Computed values

| crystal | space group | system | method | remark | result | observed |
|---|---|---|---|---|---|---|
| orthorhombic Tc3C2 | Cmcm | - | r²SCAN | - | average volume per atom 11 Å³/atom | - |
| β-Al2TiO5 | Cmcm | - | HSE06 | - | average volume per atom 10 Å³/atom | - |
| MgSi2O5 | C2/c | - | r²SCAN | - | ρ_calc 2.98 g/cm^3; cohesive energy (E_coh) 6.11 eV per atom | - |
| triclinic Ba6Cm2Mo3O18 | P-1 | - | r2SCAN+U | the magnetic order is undecided | max. atomic moment 6.22 Bohr magnetons; magnetisation μ_0M 0.36 T; energy advantage of parallel spin alignment over the best alternative arrangement 0.0 meV per magnetic atom | - |
| monoclinic AgPH2S | P2 | - | r2SCANh | - | calculated bandgap energy 3.0 eV | - |
| tetragonal ThAgAsO | P4/nmm | - | r²SCAN | - | E_form -2.0 eV per atom | - |
| trigonal Ba8Ru7O24 | P-3m1 | - | r²SCAN | - | energy advantage of parallel spin alignment over the best alternative arrangement -97 meV per magnetic atom | - |
| orthorhombic dysprosium sesquisulfide | Pnma | - | r²SCAN | - | average volume per atom 21 Å³/atom | volume 21.40 Å³/atom (diffraction) |
| triclinic Ba6Mo5AsO24 | P-1 | - | r²SCAN | - | calculated bandgap energy 4.1 eV | - |
| tetragonal NaNiP | P4/nmm | - | r²SCAN | - | ρ_calc 3.85 g/cm^3; cohesive energy (E_coh) 3.56 eV per atom; density of states at the Fermi energy 0.612 per eV per atom | - |
| orthorhombic Pt3Ge | Imma | - | r²SCAN | - | average volume per atom 15 Å³/atom | - |
| MnFe3Al4 | P4/mmm | (103) surface | r²SCAN | - | vacuum work function 4.5 eV | - |
| rhombohedral Zn3BeTe4 | R3m | - | r²SCAN | - | r2SCAN high-frequency relative permittivity 7.50 | - |
| trigonal Sr4Be2Sb2S3 | P-3m1 | neutral sulfur monovacancy | r2SCAN+rVV10 | - | change in net spin moment caused by a single vacancy 0.00 Bohr magnetons | - |
| Mg2FeIr2 | P4/nmm | - | r²SCAN | - | elastic shear modulus 70 GPa; modulus of elasticity in tension 174 GPa | - |
| ScGe4 | Cmcm | (010) surface | r²SCAN | - | γ_surf 0.5 J m⁻² | - |
| trigonal SrCu2GeSe4 | P3_121 | - | r²SCAN | - | elastic shear modulus 25 GPa; modulus of elasticity in tension 65 GPa | - |
| PdSiB2O6 | I-42d | start: r²SCAN | G0W0@r2SCAN | - | lowest direct E_g^QP (G0W0 from r2SCAN) 4.69 eV; E_g,dir − E_g (G0W0 on r2SCAN) 0.05 eV | - |
| tetragonal CaDyOs2Si2 | P4/nmm | - | r²SCAN | - | E_form -0.6 eV per atom | - |
| (010)-oriented orthorhombic Ba16HgPt7O24 surface | Amm2 | - | r²SCAN | - | γ_surf 1.1 J m⁻² | - |
| NaCu3Sn2O6 | C2/m | - | HSE06 | - | average volume per atom 13 Å³/atom | - |
| (021)-oriented monoclinic Cu15Sc7Ir8O30 surface | C2/m | - | r²SCAN | may be polar | γ_surf 1.4 J m⁻² | - |
| rhombohedral GdGe26Si26N | R3m | - | r²SCAN | - | ρ_calc 4.06 g/cm^3; formation energy with respect to competing phases 104 meV atom⁻¹; cohesive energy (E_coh) 4.25 eV per atom; density of states at the Fermi energy 0.04 per eV per atom | - |
| tetragonal Ni6GeSi | P4/mmm | - | r2SCAN+rVV10 | - | average volume per atom 11 Å³/atom | - |
| monoclinic Ti12O23(O2) | C2/m | neutral titanium monovacancy, μ_Ti at the Ti-rich limit | r²SCAN | - | defect formation energy 11.8 eV | - |
| HgAlSiAs3 | C222 | (110) surface | r2SCAN+rVV10 | - | γ_surf 0.7 J m⁻² | - |
| monoclinic Ti10O19 | C2/m | - | r²SCAN | - | ρ_calc 3.77 g/cm^3; formation energy with respect to competing phases 9 meV atom⁻¹; cohesive energy (E_coh) 6.77 eV per atom; density of states at the Fermi energy 0.18 per eV per atom | Ti10O19 (phase not stated): cohesive energy 6.5508 eV per atom (0 K) |
| orthorhombic Hf5Pt2In4 | Pnma | - | r²SCAN | - | elastic shear modulus 59 GPa; modulus of elasticity in tension 154 GPa | - |
| RbZn3GaS5 | C2/c | - | r²SCAN | - | incompressibility 48 GPa | - |
| monoclinic CuScHf3Ge4Se12 | P2_1 | scheme: MBD-FI, parts: layers | HSE06 without dispersion (on r2SCAN+D4's structures) | - | exfoliation energy (HSE06, no vdW correction) 4.9 meV/Å² | - |
| (10-10)-oriented trigonal Ag2InAlO4 surface | P-3m1 | - | r²SCAN | - | γ_surf 0.6 J m⁻² | - |
| rhombohedral Ag3In2(PO4)3 | R-3c | - | HSE06 | - | net spin moment 0.0 μB per atom | - |